{"formula": "Nb1 Se4 V1", "sg": "P-6m2", "xc": "PBE+D3(BJ)", "net magnetization [μB per atom]": 0.17}
{"formula": "Co1 Fe3 Ni5 Pt3", "sg": "Pmm2", "case": "(001)-plane biaxial strain: +3%", "xc": "DFT (PBE)", "net magnetization [μB per atom]": 1.26}
{"formula": "Cd1 Mn3 Te4", "sg": "R3m", "case": "(0001)-plane biaxial strain: +2.4%", "xc": "DFT (PBE)", "net magnetization [μB per atom]": 1.88}
{"formula": "Hf2 Se3 Te3 V1", "sg": "P3m1", "xc": "rSCAN", "net magnetization [μB per atom]": 0.14}
{"formula": "half-Heusler MnPtSn", "sg": "F-43m", "case": "+2% biaxial strain in the (111) plane", "lab value": "unstrained MnPtSn (F-43m): net moment 1.14 μB/atom", "xc": "LAK", "net magnetization [μB per atom]": 1.26}
{"formula": "Mn3 O7 Zn1", "sg": "R-3", "case": "(0001)-plane biaxial strain: +2%", "xc": "DFT (PBEsol)", "net magnetization [μB per atom]": 0.82}
{"formula": "F2 Ge1 N2 V1", "sg": "Pm", "xc": "DFT (PBEsol)", "net magnetization [μB per atom]": 0.16}
{"formula": "HfTi2VO8", "sg": "Pm", "xc": "HSEsol", "net magnetization [μB per atom]": 0.08}
{"formula": "Ca2 F6 Mn1", "sg": "Cmce", "xc": "r2SCAN meta-GGA", "net magnetization [μB per atom]": 0.00}
{"formula": "Co1 Fe1", "sg": "Imma", "lab value": "Co1 Fe1 (Pm-3m): saturation moment per atom 2.5 μB (0 K)", "xc": "DFT (PBE)", "net magnetization [μB per atom]": 2.20}
{"formula": "Mn1 O6 Sr2 Ti1", "sg": "P4/mmm", "xc": "DFT (PBEsol)", "remark": "not the ground state", "net magnetization [μB per atom]": 0.30}
{"formula": "ordered Hf0.25Ti0.75Se2", "sg": "Cmmm", "case": "in the HfZr3Se8 lattice", "xc": "vdW-DF2", "net magnetization [μB per atom]": 0.09}
{"formula": "B2 Ni1 Ti2", "sg": "Cmcm", "xc": "DFT (PBE)", "net magnetization [μB per atom]": 0.00}
{"formula": "copper(I) chromite", "sg": "C2/m", "case": "in the PdCrO2 lattice", "xc": "DFT (PBE)", "net magnetization [μB per atom]": 0.00}
{"formula": "VFe", "sg": "Pm-3m", "lab value": "saturation moment per atom 0.49 μB (CuZn type, 0 K, ordered state)", "xc": "DFT (PBEsol)", "net magnetization [μB per atom]": 0.39}
{"formula": "Cr1 Mn2 O4", "sg": "Cc", "lab value": "Cr1 Mn2 O4 (spinel): saturation moment per atom 0.154 μB", "xc": "PBE+U", "net magnetization [μB per atom]": 0.00}
{"formula": "Co1 Fe2 Ni1", "sg": "P-6m2", "case": "(11-20)-plane biaxial strain: +1%", "xc": "DFT (PBEsol)", "net magnetization [μB per atom]": 1.65}
{"formula": "Co4 Fe1 Pt3", "sg": "I4/mmm", "case": "(001)-plane biaxial strain: +2%", "xc": "DFT (PBE)", "net magnetization [μB per atom]": 1.41}
{"formula": "Co3 Ru1 Si4", "sg": "R3", "case": "strained +5.4% in shear between [1-100] and [0001]", "xc": "DFT (PBEsol)", "net magnetization [μB per atom]": 0.10}
{"formula": "MnFeNi6", "sg": "P4/mmm", "xc": "DFT (PBE)", "net magnetization [μB per atom]": 1.24}
{"formula": "nickelous chloride", "case": "2D sheet, +1.2% in-plane biaxial strain", "xc": "DFT (PBE)", "net magnetization [μB per atom]": 0.67}
{"formula": "Co3 Pd3 Sc2", "sg": "P6_3/mmc", "xc": "DFT (PBE)", "net magnetization [μB per atom]": 0.53}
{"formula": "Fe1 Mn1 Pd6", "sg": "P4/mmm", "case": "(001)-plane biaxial strain: +1.5%", "xc": "rSCAN", "net magnetization [μB per atom]": 1.14}
{"formula": "Co2 Fe1 Pt1", "sg": "P2/m", "case": "strained +1.12% in shear between [010] and [100]", "xc": "DFT (PBEsol)", "net magnetization [μB per atom]": 1.60}